Calculated properties

w-BN (P63mc), -2.4% biaxial strain in the (10-10) plane; PBEsol on HSE06 bands with spin–orbit coupling; mean mobility of electrons over crystal directions at room temperature 4125 cm²/Vs; mean electron mobility in the plane of strain at room temperature 4617 cm²/Vs; out-of-plane electron mobility at room temperature under in-plane strain 3140 cm²/Vs; one-third of the trace of the hole mobility tensor at room temperature 1126 cm²/Vs; ⟨μh⟩ in the strained plane (300 K) 1396 cm²/Vs; component of the hole mobility tensor normal to the strained plane at room temperature 584.4 cm²/Vs; vs expt.: BN (cubic, F-43m): hole mobility 500 cm²/(V s) (300 K, p-type, acceptor concentration 5e18 cm-3); BN (zincblende, F-43m): electron mobility 200 cm²/(V s) (n-type, highest achieved, donor density 6e16 cm-3)
sodium yttrium selenide NaYSe₂ (No. 166); PBEsol on HSE06 bands with spin–orbit coupling; mean mobility of electrons over crystal directions at room temperature 37.91 cm²/Vs; ab-plane electron mobility μe at room temperature 41.30 cm²/Vs; μn (∥ c, T = 300 K) 31.13 cm²/Vs; mean electron mobility in the plane of strain at room temperature 41.30 cm²/Vs; out-of-plane electron mobility at room temperature under in-plane strain 31.13 cm²/Vs; one-third of the trace of the hole mobility tensor at room temperature 32.56 cm²/Vs
ordered Ga₀.₅Al₀.₅N (No. 123); PBEsol on HSE06 bands with spin–orbit coupling; mean mobility of electrons over crystal directions at room temperature 1006 cm²/Vs; ab-plane electron mobility μe at room temperature 915.7 cm²/Vs; μn (∥ c, T = 300 K) 1186 cm²/Vs; electron mobility along the stress direction at room temperature 915.7 cm²/Vs; μn (⊥ stress, avg., 300 K) 1051 cm²/Vs; vs expt.: Ga0.5Al0.5N (alloy, P63mc): electron mobility 33.6 cm²/(V s) (film, doped, 1.4e+18 carriers per cm³, 295 K, Hall mobility, van der Pauw Hall effect), electron mobility 74 cm²/(V s) (film, 4.4e+18 carriers per cm³, n-type, Si-In co-doped)
antifluorite Na2S (Fm-3m), +3% biaxial strain in the (110) plane; PBEsol on HSE06 bands with spin–orbit coupling; mean mobility of electrons over crystal directions at room temperature 74.66 cm²/Vs; mean electron mobility in the plane of strain at room temperature 74.46 cm²/Vs; out-of-plane electron mobility at room temperature under in-plane strain 75.06 cm²/Vs
2H-SiC (P63mc); PBEsol on HSE06 bands with spin–orbit coupling; mean mobility of electrons over crystal directions at room temperature 1589 cm²/Vs; μn (∥ c, T = 300 K) 2142 cm²/Vs; one-third of the trace of the hole mobility tensor at room temperature 132.9 cm²/Vs; μh (⊥ c, 300 K) 139.5 cm²/Vs; 300 K hole mobility along the crystallographic c axis 119.6 cm²/Vs; vs expt.: SiC (4H, P63mc): electron mobility 0.1 m²/(V s) (along c), hole mobility 115 cm²/(V s) (298 K), hole mobility 120 cm²/(V s) (in the basal plane, 298 K), hole mobility 115 cm²/(V s) (along c, 298 K, light doping, 1e14 cm-3); SiC (α, 6H, P63mc): electron mobility 400 cm²/(V s) (298 K)
Os-Al compound OsAl₂ (No. 139), -1% biaxial strain in the (110) plane; PBEsol on HSE06 bands with spin–orbit coupling; mean mobility of electrons over crystal directions at room temperature 116.0 cm²/Vs; mean electron mobility in the plane of strain at room temperature 120.7 cm²/Vs; out-of-plane electron mobility at room temperature under in-plane strain 106.7 cm²/Vs
alpha-MgH₂ (No. 136); PBEsol on HSE06 bands with spin–orbit coupling; mean mobility of electrons over crystal directions at room temperature 170.3 cm²/Vs; ab-plane electron mobility μe at room temperature 162.6 cm²/Vs; μn (∥ c, T = 300 K) 185.8 cm²/Vs
2H-SnS₂; PBEsol on HSE06 bands with spin–orbit coupling; mean mobility of electrons over crystal directions at room temperature 74.59 cm²/Vs; ab-plane electron mobility μe at room temperature 79.14 cm²/Vs; μn (∥ c, T = 300 K) 65.51 cm²/Vs; one-third of the trace of the hole mobility tensor at room temperature 17.61 cm²/Vs; μh (⊥ c, 300 K) 6.043 cm²/Vs; 300 K hole mobility along the crystallographic c axis 40.73 cm²/Vs; vs expt.: electron mobility 50 cm²/(V s) (single crystal), electron mobility 51.5 cm²/(V s) (295 K, Hall mobility, highest value in a review's table), electron mobility 46 cm²/(V s) (single crystal, 298 K, n-type, vapor transport, annealed 500 C in sulfur)